DFT results

tetragonal FeRh5 (#123), under 10 GPa; DFT (PBEsol) (remark: not the ground state); volume 12.7 A^3/atom
monoclinic Ag2CuFr3As2 (#12); DFT (PBEsol); volume 32.0 A^3/atom
chalcopyrite-type SnZnSb2, -1% (110) biaxial strain; HSEsol+SOC; volume 30.2 A^3/atom
rhombohedral In4HgSb4S (#160); DFT (PBEsol); volume 33.0 A^3/atom
FeIn2SnO6 (R3); DFT (PBEsol); volume 12.1 A^3/atom
L10 AlTi, +0.75% uniaxial strain parallel to [110]; DFT (r2SCAN); volume 16.1 A^3/atom
tetragonal La5BaO8 (#82); r2SCAN+D4; volume 15.7 A^3/atom
cubic InCuAu2 (#225); DFT (PBEsol); volume 16.6 A^3/atom
tetragonal Ag2Au5Mg (#139); EAM (force field); volume 17.2 A^3/atom
cubic InCd3 (#221), +0.8% (001) biaxial strain; SevenNet-l3i5 (machine-learned potential); volume 24.3 A^3/atom
Y4Rh2Co2BC (I4/mmm), -1% uniaxial strain along [001]; DFT (PBEsol); volume 17.2 A^3/atom
LiAgCrO4 (I-4), +2.4% uniaxial strain along [001]; PET-OMAD-S (machine-learned potential); volume 14.3 A^3/atom
cubic Ag3PO4 (#218); DFT (PBEsol); volume 13.3 A^3/atom [experimental value: volume = 13.68 Å³/atom (diffraction)]
L10 IrTi, -0.8% uniaxial strain parallel to [001]; DFT (r2SCAN); volume 14.8 A^3/atom [experimental value: unstrained IrTi (P4/mmm): volume = 14.74 Å³/atom (diffraction)]
monoclinic SnHfS4 (#12); rev-vdW-DF2; volume 22.7 A^3/atom
NaAuO2 (Cmcm), +3% uniaxial strain along [010]; PET-OMat-S (machine-learned potential); volume 16.1 A^3/atom